When monoclinic Fe2Bi5O12 (C2/m) is calculated with r2SCAN+rVV10, the theoretical density is 8.72 g cm⁻³, the formation energy with respect to competing phases is 40 meV/atom, the E_coh is 4.32 eV per atom and the DOS(EF) is 0.20 per eV per atom.
When tetragonal Ti2N (dititanium nitride) (P4/nmm) is calculated with r²SCAN, the mean atomic volume is 12 Å^3/atom. Measurements on Ti2N (I41/amd) find a volume of 12.58 Å³/atom (diffraction).
We ran r²SCAN on tetragonal Co5HfSc4 (P4/mmm) and found that its compression modulus is 111 GPa.
When monoclinic BeP2 (beryllium diphosphide) (C2/c) is calculated with r2SCAN+rVV10, the CB to CB+1 separation ΔE at the CBM k-point is 0.79 eV, the smallest energy separation to the next band among states near the valence band maximum is 0.00 eV, the effective hole mass mh* along the direction of smallest mass is 0.36 mₑ, the largest principal effective mass of holes is 0.43 mₑ, the splitting between the spin-up and spin-down valence band maxima is 0.00 eV and the VB1–VB2 splitting at the VBM is 0.00 eV.
We ran r²SCAN on cubic Ni5Co24 (I-43m) and found that its minimum site-exchange energy of two unlike atoms is -0.12 eV.
When orthorhombic Zr2YN3(103) (Immm) is calculated with r²SCAN (remark: on (103), next to N and Zr), the DFT-r2SCAN reaction barrier for H2 dissociation starting from the free molecule and clean surface is 0.429 eV, the H2 dissociation barrier relative to the adsorbed molecule at the r2SCAN level is 0.53 eV, the energy of the H2 dissociation transition state with the r2SCAN functional is 0.43 eV and the r²SCAN co-adsorption energy of adjacent H2 fragments is 0.08 eV.
We ran r2SCAN+U on Y24Cu7MoO48 (P1) and found that its theoretical density is 5.51 g cm⁻³ and its formation energy with respect to competing phases is 82 meV/atom.
When orthorhombic BiSbS3 (Pnma) is calculated with r2SCAN+rVV10, the weighted surface energy of the Wulff shape is 0.36 J m-2, the proportion of the equilibrium particle surface occupied by the dominant facet type is 33 %, the flatness of the equilibrium crystal habit is 1.58, the elongation of the crystal's equilibrium form is 1.07, the Wulff shape sphericity Ψ is 0.88 and the 5 nm particle formation energy is -0.308 eV per atom.
When rhombohedral Cr2Ta2C3 (R-3m) is calculated with PBEsol, the shear modulus is 111 GPa and the Young's modulus is 295 GPa.
We ran HSE06 on double perovskite Ba2YSbO6 (Fm-3m) and found that its ΔEf is -2.8 eV per atom.
We ran a hybrid's calculation of manganese's light (HSE06 ΔSCF on r2SCAN+U's structure, scaled to measurement) on melilite-type Ga2Ca2GeO7 and found that its photon energy of Mn(II) emission is 1.867 eV.
When hexagonal Cu3Pd2La3 (P-62m) is calculated with r²SCAN, the ΔEf is -0.4 eV per atom.
When monoclinic ZrYO3 (C2) is calculated with HSE06, the computed minimum direct energy gap is 1.24 eV and the computed band gap including spin-orbit coupling is 1.20 eV.
We ran r²SCAN on monoclinic Zn3Au9Pr(001) (C2/m) (remark: on (001), next to Au and Pr) and found that its DFT-r2SCAN reaction barrier for H2 dissociation starting from the free molecule and clean surface is 0.393 eV, its r²SCAN co-adsorption energy of adjacent H2 fragments is 0.37 eV and its energy of the H2 dissociation transition state with the r2SCAN functional is 0.39 eV.
When the (110) surface of TiW3 (Fm-3m) is calculated with r²SCAN, the work function Φ is 4.8 eV.
We ran r²SCAN on hexagonal Ga2InN3 (P63mc) (NSP calculation) and found that its computed minimum direct energy gap is 0.94 eV.
When a dilute solid solution of chromium in orthorhombic Co5Fe6Mn (Cmmm) is calculated with r²SCAN, the E_sol(Cr) is 0.16 eV, the chromium solution energy E_sol at saturation is 0.16 eV and the change in supercell volume due to one Cr atom is 0.3 Å³.
We ran r²SCAN on Nb4Re (R-3m) and found that its compression modulus is 213 GPa.
When C1b SnAuMn(211) is calculated with r²SCAN, the γ_surf is 1.1 J m-2.
When double perovskite CaSr2TeO6 is calculated with a hybrid's calculation of manganese's light (HSE06 ΔSCF on r2SCAN+U's structure, scaled to measurement), the photon energy of Mn(II) emission is 2.277 eV.
We ran r²SCAN on tetragonal Sn8Zn7MgAs16(213) (I-4) and found that its γ_surf is 0.8 J m-2.
We ran r²SCAN on cubic Co2Mo4C (Fd-3m) and found that its maximum local magnetic moment is 1.04 Bohr magnetons, its volume magnetization μ0M is 0.24 T, its absolute spin polarisation at the Fermi level is 35 % and its lowest energy among non-FM spin configurations, referenced to FM is 23 meV per magnetic atom.
We ran r²SCAN on orthorhombic PbBaOTe(001) (Pnma) (remark: on (001), next to Ba and O) and found that its H2 dissociation barrier relative to the adsorbed molecule at the r2SCAN level is 0.78 eV, its DFT-r2SCAN reaction barrier for H2 dissociation starting from the free molecule and clean surface is 0.72 eV and its energy of the H2 dissociation transition state with the r2SCAN functional is 0.72 eV.
We ran r2SCAN+rVV10 on orthorhombic Dy3AsSe2 (Immm) and found that its elongation of the crystal's equilibrium form is 1.01, its flatness of the equilibrium crystal habit is 1.02, its weighted surface energy of the Wulff shape is 0.85 J m-2, its 5 nm particle formation energy is -1.857 eV per atom and its Wulff shape sphericity Ψ is 0.82.